Computed values

Calculations on A15 V3Ir (Pm-3n) with PBE yield a DOS near EF (about ±0.2 eV) of 0.661 states/eV per atom. Calculations on D022 Pd3Ta (I4/mmm) with revTPSS yield a DOS near EF (about ±0.2 eV) of 0.350 states/eV per atom and a mean magnitude of the group velocity on the Fermi surface of 5.402 10⁵ m/s. With PBE, we obtain for SiC (Pmma) a DOS near EF (about ±0.2 eV) of 0.215 states/eV per atom and a mean magnitude of the group velocity on the Fermi surface of 7.716 10⁵ m/s. Calculations on C3HfNZr3 (R3m) (+1.6% biaxial strain parallel to (0001)) with MS2 yield a DOS near EF (about ±0.2 eV) of 0.150 states/eV per atom. With PBEsol, we obtain for MgAl2CGe (P3m1) (at 3 GPa) a DOS near EF (about ±0.2 eV) of 0.199 states/eV per atom. Calculations on CGeSi6 (Pm) (-3% biaxial strain parallel to (001)) with revPBE yield a DOS near EF (about ±0.2 eV) of 0.148 states/eV per atom. With PBEsol, we obtain for Mn2Co3Ni3 (P4mm) a DOS near EF (about ±0.2 eV) of 1.389 states/eV per atom, a spin polarisation near the Fermi level of 2.26 % and a maximum local spin moment of 2.829 Bohr magnetons. With r2SCAN, we obtain for BaNbO6PbZr (F-43m) a DOS near EF (about ±0.2 eV) of 0.317 states/eV per atom. With r2SCAN+rVV10, we obtain for HfSi4Ti2Zr (Pm) (+1% biaxial strain parallel to (001)) a DOS near EF (about ±0.2 eV) of 0.265 states/eV per atom. With PBE, we obtain for Au2Mn (I4/mmm) a DOS near EF (about ±0.2 eV) of 0.332 states/eV per atom, a mean magnitude of the group velocity on the Fermi surface of 7.898 10⁵ m/s, a spin polarisation near the Fermi level of -5.46 % and a maximum local spin moment of 3.916 Bohr magnetons. In the lab, it shows an ordered moment of 3.5 μB (for Mn). With WC, we obtain for GeTiW (P-62m) (+1% biaxial strain parallel to (11-20)) a DOS near EF (about ±0.2 eV) of 0.890 states/eV per atom. Calculations on CuIn (P3m1) with LDA yield a DOS near EF (about ±0.2 eV) of 0.368 states/eV per atom and a mean magnitude of the group velocity on the Fermi surface of 8.910 10⁵ m/s. With PBEsol, we obtain for GeSi4Ta2W (Pmm2) a DOS near EF (about ±0.2 eV) of 0.483 states/eV per atom. With r2SCAN, we obtain for CoNiSi4 (P4/mmm) (-2.25% axial strain in the [100] direction) a DOS near EF (about ±0.2 eV) of 0.182 states/eV per atom. With PBEsol, we obtain for TaVMoC3 (P3m1) a DOS near EF (about ±0.2 eV) of 0.535 states/eV per atom. With WC, we obtain for TaNbCN (R3m) a DOS near EF (about ±0.2 eV) of 0.292 states/eV per atom and a mean magnitude of the group velocity on the Fermi surface of 7.658 10⁵ m/s. Calculations on rock-salt InSe with PBEsol+SOC yield a DOS near EF (about ±0.2 eV) of 0.520 states/eV per atom and a mean magnitude of the group velocity on the Fermi surface of 8.117 10⁵ m/s. With PBE+D3(BJ), we obtain for PtNiTe2 (R3m) (+1% biaxial strain in the (0001) plane) a DOS near EF (about ±0.2 eV) of 0.527 states/eV per atom, a mean magnitude of the group velocity on the Fermi surface of 6.898 10⁵ m/s, a total energy per atom referenced to zero strain of 1.999 meV/atom and a mean biaxial stress (tension positive) of 1.536 GPa. Calculations on CuPtTi2 (P4/mmm) with r2SCAN+SOC yield a DOS near EF (about ±0.2 eV) of 1.175 states/eV per atom. Calculations on PtScSn2 (P4/mmm) (lattice parameters set to LuPtSn2 values) with WC yield a DOS near EF (about ±0.2 eV) of 0.519 states/eV per atom. Calculations on Ge4NiRu (R-3m) with PBEsol yield a DOS near EF (about ±0.2 eV) of 0.487 states/eV per atom. With PBEsol, we obtain for A15 AuNb3 (-3% strain along [111], no Poisson relaxation) (remark: doubtful: the average over energy may be far from the value at the Fermi level itself, and can even change the other way) a DOS near EF (about ±0.2 eV) of 1.305 states/eV per atom. With r2SCAN, we obtain for C5MoTi2Zr2 (R3m) (+3% biaxial strain parallel to (0001)) a DOS near EF (about ±0.2 eV) of 0.252 states/eV per atom. Calculations on GeOV2 (Cmmm) (under an applied pressure of 12 GPa) with PBEsol yield a DOS near EF (about ±0.2 eV) of 0.583 states/eV per atom. Calculations on BrNTi2 (P-6m2) (-2% biaxial strain parallel to (0001)) with r2SCAN yield a DOS near EF (about ±0.2 eV) of 0.443 states/eV per atom and a mean magnitude of the group velocity on the Fermi surface of 3.023 10⁵ m/s. With PBEsol, we obtain for Co2NbNi (P4/mmm) (lattice parameters set to NbRhCo2 values) a DOS near EF (about ±0.2 eV) of 0.704 states/eV per atom, a mean magnitude of the group velocity on the Fermi surface of 2.265 10⁵ m/s, a spin polarisation near the Fermi level of -65.04 %, a maximum local spin moment of 0.440 Bohr magnetons, a ħω_p (directional average) of 3.543 eV and a Drude ħω_p (ab-plane component) of 3.649 eV. Calculations on Hg3PbSeTe3 (P4/mmm) (under an applied pressure of 4.5 GPa) with PBEsol (remark: doubtful) yield a DOS near EF (about ±0.2 eV) of 0.418 states/eV per atom. With SCAN, we obtain for Co2FePt (C2/m) a DOS near EF (about ±0.2 eV) of 0.655 states/eV per atom, a mean magnitude of the group velocity on the Fermi surface of 4.358 10⁵ m/s, a spin polarisation near the Fermi level of -52.71 % and a maximum local spin moment of 3.062 Bohr magnetons. Calculations on B4Fe (Pnnm) (+3% biaxial strain parallel to (010)) with r2SCAN yield a DOS near EF (about ±0.2 eV) of 0.297 states/eV per atom. Calculations on Mn6InSb (P-6m2) (spins ferromagnetic) with LDA yield a DOS near EF (about ±0.2 eV) of 1.271 states/eV per atom, a spin polarisation near the Fermi level of 33.62 % and a maximum local spin moment of 1.524 Bohr magnetons. With r2SCAN, we obtain for D022 Al3Ti (-0.8% axial strain in the [110] direction) a DOS near EF (about ±0.2 eV) of 0.400 states/eV per atom, a mean magnitude of the group velocity on the Fermi surface of 5.040 10⁵ m/s, a total energy per atom referenced to zero strain of 0.954 meV/atom and a uniaxial stress (tension positive) of -2.340 GPa. Calculations on HfTi2NiSi4 (Pm) (-1.5% uniaxial strain along [001], other dimensions held) with PBEsol yield a DOS near EF (about ±0.2 eV) of 0.499 states/eV per atom, a total energy per atom referenced to zero strain of 1.853 meV/atom and a uniaxial stress (tension positive) of -2.709 GPa.